First-principles data

Q: What does DFT (PBEsol) give for Y on the La site in hexagonal lanthanum sesquioxide (1 in 12)?
A: The energy of substitution is -0.14 eV.

Task: estimate the r2SCAN meta-GGA result for orthorhombic NbMoSe$_{4}$ [Pmmn, No. 59] (remark: doubtful).
Answer: density of states N(E) averaged over approximately E$_{F}$ ± 0.4 eV 0.468 states/eV per atom

Q: What does HSE06@PBE give for the (11-20) surface of GaBN2 [P3m1] (5.7 Å film)?
A: The electron affinity (EA) is 2.88 eV.

Q: What does revTPSS give for cubic stannic sulfide (SnS$_{2}$) [Fd$\bar{3}$m, No. 227]?
A: The calculated band gap is 1.27 eV.
Experiment gives SnS2 (hexagonal, P-3m1) a band gap of 2.3 eV.

Task: estimate the DFT (PBEsol) result for diamond cubic Si [Fd-3m].
Answer: V/N 20.1 A^3/atom
When it is measured, the volume is 20.02 Å³/atom (298 K, diffraction).

Q: What does DFT (PBE) give for a (001)-oriented FeSi-type RuGe surface (4.8 Å film) (remark: doubtful: it includes the strain energy of another functional's geometry)?
A: The specific surface energy is 1.20 J m-2.

Q: What does WC give for a neutral Li interstitial in cubic Y2O3 [Ia-3] (40-atom cell, Y-rich) (remark: doubtful: it includes the strain energy of another functional's geometry)?
A: The energy of formation is 1.47 eV.

Task: estimate the DFT (PBEsol) result for a (001) film of elemental potassium (K) (about 8 Å thick, with Li for the outermost K).
Answer: calculated band gap 0.00 eV